First-principles data

We ran r²SCAN+D4 on LaB4 [P4/mbm] and found that its lattice parameter along the a axis is 7.299 Å and its lattice constant c is 4.173 Å. Experiment gives LaB4 (P4/mbm) a = 7.324, c = 4.181 Å.

We ran HSE on MgO [Fm-3m] and found that its cell volume per atom is 9.3 Å³/atom. Experiment gives MgO (Fm-3m) a volume of 9.28 Å³/atom (77 K, diffraction).

We ran GGA-PBEsol on Fe₂P (diiron phosphide) [#189] and found that its formation energy per atom is -0.55 eV atom⁻¹. In experiments on it, the formation enthalpy is -160.2 kJ/mol (298 K).

When diaspore (AlO(OH)) [Pnma] is calculated with r²SCANh, the formation energy per atom is -2.52 eV atom⁻¹. Measurements on it find a formation enthalpy of -999.4 kJ/mol, or -2.59 eV/atom (diaspore, 298.15 K).

When hcp yttrium [#194] is calculated with BLYP, the Y spin moment is 0.00 μB.

When BeSO4 [I-4] is calculated with r²SCAN, the atomization energy per atom is 5.00 eV atom⁻¹.

When Ba2V2Te2O11 [P21/m] is calculated with GGA-PBEsol, the formation energy per atom is -2.22 eV atom⁻¹.

When β-pyrochlore KOs₂O₆ is calculated with r²SCANh, the computed band gap is 0.00 eV. When KOs2O6 (Fd-3m) is measured, the band gap is 0 eV (β-pyrochlore, a metal, no gap).

When RbBiGeS₄ [#14] (on the r2SCAN+rVV10 structure) is calculated with HSE, the computed band gap is 2.59 eV. Experimentally, RbBiGeS4 (monoclinic) has a band gap of 2.23 eV.

We ran vdW-DF2 on Cs₂CuCl₄ (cesium tetrachlorocuprate) [#62] (remark: in its own antiferromagnetic order) and found that its net magnetization is 0.00 Bohr magnetons per atom. Experimentally, Cs2CuCl4 (I4/mmm) has a saturation moment per atom of 0.1457 μB (along c, 2 K, magnetometry).

We ran MS2 on aragonite-type barium carbonate and found that its cell volume per atom is 15.3 Å³/atom. Measurements on it find a volume of 15.22 Å³/atom (diffraction).

We ran AFQMC on BeAl₂O₄ (beryllium aluminate) [#62] (on the r2SCAN structure) (remark: in a supercell of 28 atoms, carried to the infinite crystal by the RPA) and found that its cell volume per atom is 8.2 Å³/atom. In the lab, BeAl2O4 (Pnma) shows a volume of 8.14 Å³/atom (diffraction).

When matlockite-type strontium chlorofluoride [#129] is calculated with HSE06+D3, the lattice parameter along the a axis is 4.079 Å and the lattice constant c is 6.918 Å. Measurements on it find a = 4.126, c = 6.958 Å.

When 1T-tin disulfide is calculated with optB88-vdW, Reuss's bound, as under hydrostatic pressure, the bulk modulus is 26 GPa. As measured, SnS2 (P-3m1) has a bulk modulus of 29 GPa (berndtite, single crystal, linear P-V fit to 5 GPa, static compression).

When Cu₂ZnSnSe₄ (CZTSe) [#121] is calculated with LDA, the formation energy per atom is -0.35 eV atom⁻¹. Experimentally, Cu2ZnSnSe4 (I-4) has a formation enthalpy of -392 kJ/mol (calorimetry of direct synthesis from the elements).

When chalcopyrite manganese germanium diphosphide is calculated with HSE, the computed direct band gap is 2.38 eV.